DFT results

BiInNb$_{3}$ in No. 107 by r2SCAN+rVV10 → mean atomic volume 20 Å³ per atom
AgCuSF6 in P1 by r2SCAN+rVV10 → mean atomic volume 13 Å³ per atom
BaCu$_{3}$PSe$_{5}$ in No. 2 by DFT-r2SCAN → mean atomic volume 24 Å³ per atom
Ba$_{2}$CuSe$_{3}$ in No. 129 by DFT-HSE06 → mean atomic volume 29 Å³ per atom
CTi$_{4}$ in No. 12 by DFT-r2SCAN → mean atomic volume 15 Å³ per atom
Cu$_{3}$O$_{6}$W in No. 205 by r2SCAN+U → mean atomic volume 12 Å³ per atom [experiment: volume 11.75 Å³/atom (diffraction)]
HfMoRu in Cmmm by DFT-r2SCAN → mean atomic volume 16 Å³ per atom
BMn$_{3}$ in No. 82 by DFT-r2SCAN → mean atomic volume 10 Å³ per atom
CuSiV in No. 62 by DFT-r2SCAN → mean atomic volume 13 Å³ per atom
BaInO$_{6}$Re in No. 163 by r2SCANh → mean atomic volume 16 Å³ per atom
Zn5O4 in Pmc21 by DFT-r2SCAN → mean atomic volume 12 Å³ per atom
CaAl2C2 in P-3m1 by DFT-r2SCAN → mean atomic volume 13 Å³ per atom
La2AlSe5 in Pmc21 by r2SCAN+rVV10 → mean atomic volume 26 Å³ per atom
Mn3CoSb5 in C2221 by r2SCAN+rVV10 → mean atomic volume 21 Å³ per atom
As$_{4}$ScSr$_{3}$Y in No. 11 by DFT-r2SCAN → mean atomic volume 29 Å³ per atom
lithium orthoniobate in No. 217 by DFT-r2SCAN → mean atomic volume 9 Å³ per atom [experiment: volume 9.30 Å³/atom (295 K, diffraction)]
BC$_{2}$V$_{3}$ in No. 5 by DFT-r2SCAN → mean atomic volume 9 Å³ per atom
Cu$_{3}$MnO$_{4}$ in No. 12 by r2SCAN+U → mean atomic volume 11 Å³ per atom
CaGeP$_{2}$ in No. 122 by DFT-r2SCAN → mean atomic volume 23 Å³ per atom
MnNbSi in No. 216 by DFT-r2SCAN → mean atomic volume 16 Å³ per atom [experiment: MnNbSi (P-62m): volume 14.07 Å³/atom (diffraction)]
GaIn$_{2}$Mg in No. 25 by DFT-r2SCAN → mean atomic volume 24 Å³ per atom
Ba$_{4}$LiMnO$_{12}$TeW in No. 160 by r2SCAN+U → mean atomic volume 14 Å³ per atom
CaMoFe in Pmmn by DFT-r2SCAN → mean atomic volume 24 Å³ per atom
L21 Pd$_{2}$SnTi by DFT-r2SCAN → mean atomic volume 17 Å³ per atom
CCoMg in No. 129 by DFT-r2SCAN → mean atomic volume 12 Å³ per atom
Ni2Co3V3B9N9Cl16 in P3m1 by r2SCAN+rVV10 → mean atomic volume 17 Å³ per atom
Co$_{4}$Ga$_{5}$Mn$_{3}$ in No. 10 by DFT-r2SCAN → mean atomic volume 13 Å³ per atom
Ba2MnF7 in P21/c by r2SCAN+U → mean atomic volume 15 Å³ per atom
CsN$_{3}$O$_{2}$W$_{2}$ in No. 150 by HSEsol → mean atomic volume 20 Å³ per atom
CoFe$_{2}$Ni in No. 225 by DFT-r2SCAN → mean atomic volume 11 Å³ per atom
Ca$_{2}$Se$_{4}$Ti in No. 227 by DFT-r2SCAN → mean atomic volume 28 Å³ per atom
As$_{3}$Cr$_{2}$In in No. 25 by r2SCAN+rVV10 → mean atomic volume 20 Å³ per atom